Task: estimate the PBEsol result for ordered Al0.5Ga1.5O3 (No. 8).
Answer: mean atomic volume 10 A^3/atom

Measurements on NiS2 (Pa-3) find a volume of 15.32 Å³/atom (295 K, diffraction).
Task: estimate the PBE result for NiS2 (No. 62).
Answer: mean atomic volume 16 A^3/atom

Q: What does WC give for AlBP2 (No. 115)?
A: The mean atomic volume is 16 A^3/atom.

Experimentally, Os (P63/mmc) has a volume of 13.98 Å³/atom (diffraction).
Q: What does PBE give for Os (No. 63)?
A: The mean atomic volume is 14 A^3/atom.

Measurements on TlGaTe2 (I4/mcm) find a volume of 30.48 Å³/atom (diffraction).
Q: What does PET-OMAD-S (machine-learned potential) give for TlGaTe2 (No. 140)?
A: The mean atomic volume is 29 A^3/atom.

Task: estimate the PBE+D3(BJ) result for Zn2SnSiN4 (No. 7).
Answer: mean atomic volume 12 A^3/atom

Task: estimate the SevenNet-l3i5 (machine-learned potential) result for Li2AlGaO4 (No. 7).
Answer: mean atomic volume 11 A^3/atom

Q: What does r²SCAN give for Mg2ZnCd3O6 (No. 8)?
A: The mean atomic volume is 14 A^3/atom.

Task: estimate the LDA result for NbSnS2Se2 (No. 10).
Answer: mean atomic volume 22 A^3/atom

Measurements on GeO2 (P3221) find a volume of 13.54 Å³/atom (298 K, diffraction).
Q: What does rigid-ion Morse (force field) give for alpha-quartz GeO2 (P3221)?
A: The mean atomic volume is 17 A^3/atom.

Task: estimate the r²SCAN result for IrNiSi2 (Pmc21).
Answer: mean atomic volume 13 A^3/atom

Task: estimate the PET-MAD-S 1.6 (machine-learned potential) result for ZnCdHg2S3Se (No. 25).
Answer: mean atomic volume 25 A^3/atom

Q: What does r2SCAN+rVV10 give for Sn2GeSi3N8 (Pm)?
A: The mean atomic volume is 12 A^3/atom.

Q: What does LDA give for Zn2CdHg3Te6 (No. 8)?
A: The mean atomic volume is 32 A^3/atom.

Experimentally, Tl3AsSe3 (R3m) has a volume of 28.50 Å³/atom (diffraction).
Task: estimate the PBEsol result for Tl3AsSe3 (No. 160).
Answer: mean atomic volume 28 A^3/atom

Q: What does LDA give for GeSn2SiO8 (No. 47)?
A: The mean atomic volume is 10 A^3/atom.